{"formula": "CrP2O6", "sg": "C2/m", "xc": "r2SCAN+U", "volume [Å³ per atom]": 13.4}
{"formula": "LiCaYF6", "sg": "P-3", "xc": "r²SCAN", "volume [Å³ per atom]": 11.4}
{"formula": "Ca2CrTiO6", "sg": "P21/c", "xc": "r²SCAN", "volume [Å³ per atom]": 10.8}
{"formula": "LiBi2OsO6", "sg": "R3", "xc": "r²SCAN", "volume [Å³ per atom]": 12.7}
{"formula": "SrP2O3N2", "sg": "Pmc2_1", "xc": "GGA-PBE", "volume [Å³ per atom]": 14.5}
{"formula": "Si (silicon)", "sg": "I4/mcm", "xc": "r²SCAN", "volume [Å³ per atom]": 22.6, "expt.": "Si (Fd-3m): volume 20.02 Å³/atom (298 K, diffraction)"}
{"formula": "NaLiBiSb", "sg": "P212121", "xc": "r2SCAN+rVV10", "volume [Å³ per atom]": 28.5}
{"formula": "MgV2B6", "sg": "R-3m", "xc": "GGA-PBE", "volume [Å³ per atom]": 8.2}
{"formula": "Zr2TaNbB4", "sg": "Pmm2", "xc": "r²SCAN", "volume [Å³ per atom]": 12.4}
{"formula": "InI2 (indium diiodide)", "sg": "I4_1", "xc": "GGA-PBE", "volume [Å³ per atom]": 62.5, "expt.": "InI2 (Pnna): volume 42.98 Å³/atom (diffraction)"}
{"formula": "As2PoTe2", "sg": "Pnma", "xc": "r2SCAN+rVV10", "volume [Å³ per atom]": 31.6}
{"formula": "In", "sg": "I4/mmm", "xc": "r²SCAN", "volume [Å³ per atom]": 26.3, "expt.": "volume 26.02 Å³/atom (diffraction)"}